| crystal | space group | system | theory | remark | result | experiment |
|---|---|---|---|---|---|---|
| LuNi3Si2 | No. 191 | +1.5% biaxial strain in the (0001) plane | vdW-DF-C09 | - | DOS near E_F (about ±0.2 eV) 0.641 states/eV per atom | - |
| Zr4CrMn3 | No. 123 | on the lattice of Mo4CrMn3 | r2SCAN | - | DOS near E_F (about ±0.2 eV) 1.073 states/eV per atom | - |
| Ta5WCo4 | No. 123 | on the lattice of Ta5WMo4 | PBEsol+SOC | - | DOS near E_F (about ±0.2 eV) 0.772 states/eV per atom; largest on-site spin moment 1.509 Bohr magnetons; maximum absolute local orbital moment 0.131 Bohr magnetons | - |
| TiMo4Al | No. 12 | -0.75% uniaxial strain along [001] | r2SCAN | - | DOS near E_F (about ±0.2 eV) 0.760 states/eV per atom; total energy per atom referenced to zero strain 0.785 meV atom⁻¹; stress along the uniaxial loading direction (positive for tension) -1.992 GPa | - |
| TiSb | No. 198 | - | TM | - | DOS near E_F (about ±0.2 eV) 0.515 states/eV per atom | - |
| ScTa6Nb2 | No. 164 | - | WC | doubtful | DOS near E_F (about ±0.2 eV) 1.245 states/eV per atom | - |
| Ni2AuZn | No. 139 | - | TPSS | doubtful: the average over energy may be far from the value at the Fermi level itself, and can even change the other way | DOS near E_F (about ±0.2 eV) 0.871 states/eV per atom | - |
| CuNi3S4 | No. 215 | - | PBEsol | - | DOS near E_F (about ±0.2 eV) 0.934 states/eV per atom; Hill-averaged shear modulus G_H 21.78 GPa; Young's modulus (Voigt–Reuss–Hill average) 57.65 GPa; second-order elastic constant C11 98.08 GPa; second-order elastic constant C12 32.70 GPa; second-order elastic constant C44 16.50 GPa | - |
| FeNi | Pm-3m | - | PBEsol | - | DOS near E_F (about ±0.2 eV) 1.597 states/eV per atom; avg. Fermi velocity v_F 2.603 10⁵ m/s; spin polarization near the Fermi level -79.03 %; largest on-site spin moment 2.725 Bohr magnetons | FeNi (alloy, Fm-3m): ordered moment 2.6 μB (for Fe, neutron diffuse scattering) |
| Ce2ZnNiN | P4/mmm | - | PBEsol | - | DOS near E_F (about ±0.2 eV) 1.966 states/eV per atom; Hill-averaged shear modulus G_H 45.45 GPa; Young's modulus (Voigt–Reuss–Hill average) 119.1 GPa; second-order elastic constant C11 199.2 GPa; second-order elastic constant C12 44.87 GPa; second-order elastic constant C13 72.16 GPa | - |
| Ga4Bi3Sb | I4mm | on the lattice of In4Bi3Sb | r2SCAN | doubtful: it relaxed to a cell whose proportions differ from the given one's by over 8% | DOS near E_F (about ±0.2 eV) 0.387 states/eV per atom; second-order elastic constant C11 11.42 GPa; second-order elastic constant C12 13.45 GPa; second-order elastic constant C13 2.62 GPa; second-order elastic constant C33 4.11 GPa; second-order elastic constant C44 -14.17 GPa | - |
| IrSn2 | Fm-3m | -0.8% biaxial strain in the (001) plane | HLE17 | - | DOS near E_F (about ±0.2 eV) 0.401 states/eV per atom; avg. Fermi velocity v_F 8.076 10⁵ m/s | - |
| Au3PdIn2 | No. 156 | - | PBEsol | - | DOS near E_F (about ±0.2 eV) 0.319 states/eV per atom | - |
| Cu2Sb-type MnAlGe | P4/nmm | -2.25% biaxial strain in the (001) plane, other dimensions held | HISS | - | DOS near E_F (about ±0.2 eV) 0.297 states/eV per atom; spin polarization near the Fermi level -36.44 %; largest on-site spin moment 3.434 Bohr magnetons | unstrained MnAlGe (P4/nmm): ordered moment 1.4 μB (powder, for Mn, neutron diffraction) |
| FeIr6Cu | P4/mmm | -1.2% uniaxial strain along [110] | LAK | - | DOS near E_F (about ±0.2 eV) 0.876 states/eV per atom; spin polarization near the Fermi level -6.14 %; largest on-site spin moment 3.326 Bohr magnetons | - |
| BaPt4Ag | F-43m | - | PBEsol+U | - | DOS near E_F (about ±0.2 eV) 0.532 states/eV per atom | - |